Calculated properties

Task: estimate the DFT-r2SCAN result for MgY2HfO6 [R-3].
Answer: atomic volume 12.4 Å3/atom

Q: What does DFT-r2SCAN give for CsRb3K2As2 [P3m1, trigonal] (uniaxial strain ∥ [0001]: -1%)?
A: The atomic volume is 41.4 Å3/atom.

Q: What does DFT-PBEsol give for MnTiNbAu [Cmm2]?
A: The atomic volume is 15.6 Å3/atom.

Q: What does DFT-PBEsol give for GeSiS4 [I-4, tetragonal]?
A: The atomic volume is 22.6 Å3/atom.

Q: What does DFT-r2SCAN give for LiScPt [P21/m, monoclinic]?
A: The atomic volume is 17.0 Å3/atom.

Q: What does HSE06+D3 give for Cl [R-3m, rhombohedral]?
A: The atomic volume is 34.0 Å3/atom.
When Cl (Cmce) is measured, the volume is 27.89 Å³/atom (55 K, diffraction).

Task: estimate the DFT-PBEsol result for Pt5Pd3 [R-3m].
Answer: atomic volume 14.8 Å3/atom

Task: estimate the DFT-PBEsol result for AgCd2InS4 [I-42m, tetragonal] (biaxial ε∥ = -1.5%, (001) plane).
Answer: atomic volume 24.1 Å3/atom